First-principles data

crystal  space group  case  theory  remark  result  experimental value
C12H8Br2AuN4  P-1  at 10 gigapascals  DFT-LDA  doubtful: the average over energy may be far from the value at the Fermi level itself, and can even change the other way  mean density of states in a window of roughly ±0.4 eV centred on EF 0.102 states/eV per atom  -
CaPdGe  P21/c  on the lattice of CaPdSi  r2SCAN meta-GGA  -  Debye characteristic temperature from elastic data 277.1 K  -
PtCo4Pd  P3m1  -  r2SCAN meta-GGA  -  mean density of states in a window of roughly ±0.2 eV centred on EF 0.677 states/eV per atom; spin polarization near EF -60.21 %; highest spin magnetic moment among all atomic sites 2.089 μB  -
Cr2NiZn  P4/mmm  -  r2SCAN meta-GGA  -  compression modulus 122 GPa  -
CrAs2  Cmc21  -  PET-OMat-S (machine-learned potential)  -  Voigt–Reuss–Hill shear modulus 67.91 GPa; Young's modulus E in the Hill approximation 172.2 GPa; relative energy vs. the C2/m polymorph 54.59 meV per atom; isotropic Poisson ratio (VRH) 0.268; longitudinal acoustic velocity (polycrystalline average) 5.439 km s⁻¹; isotropic aggregate VS 3.064 km s⁻¹  -
NbWMoSe6  Cm  (010) plane strained biaxially by -1%  rVV10  -  atomic volume 21.4 Å^3/atom  -
GaSe  Fm-3m  -  DFT (PBEsol)  -  mean density of states in a window of roughly ±0.2 eV centred on EF 0.406 states/eV per atom; average vF 10.02 10⁵ m/s  -
L12 Fe3Pt  Pm-3m  uniaxial strain ε = +3% along [110]  v2-sregTM  doubtful: the cells may differ in a second way, such as a distortion that only some of them made, so their differences needn't come from the stated change  mean density of states in a window of roughly ±0.2 eV centred on EF 0.786 states/eV per atom  -
Sr2MgAg4Ga3  P-4m2  -  PET-OMAD-S (machine-learned potential)  -  elastic stiffness c44 25.27 GPa; isotropic Poisson ratio (VRH) 0.353; longitudinal acoustic velocity (polycrystalline average) 3.537 km s⁻¹; isotropic aggregate VS 1.686 km s⁻¹; Debye characteristic temperature from elastic data 202.3 K  -
AlNi  C2/m  -  MS-B86bl  -  computed band-gap energy 0.00 eV  AlNi (CsCl structure, Pm-3m): band gap 0 eV (metallic, no gap)
calcite-type InBO3  -  uniaxial strain ε = +1% along [1-100]  PET-OMat-S (machine-learned potential)  -  atomic volume 10.9 Å^3/atom  unstrained InBO3 (R-3c): volume 10.36 Å³/atom (296 K, diffraction)
ZnCd3S4  Pm  -  PET-OMat-S (machine-learned potential)  -  formation energy per atom -0.68 eV per atom  -
Bi2WO6  C2/m  uniaxial strain ε = -1.5% along [010]  HSE06 hybrid DFT  -  computed minimum direct energy gap 3.312 eV  -
CdCu2I4  I-42m  -  MACE-MPA-0+D3(BJ) (machine-learned potential)  -  compression modulus 22 GPa  -
Cu2ZnGaTe4  Fmm2  -  MACE-MPA-0 (machine-learned potential)  -  atomic volume 28.2 Å^3/atom  -
PdCu4Ag  F-43m  -  DFT (PBEsol)  -  mean density of states in a window of roughly ±0.2 eV centred on EF 0.406 states/eV per atom  -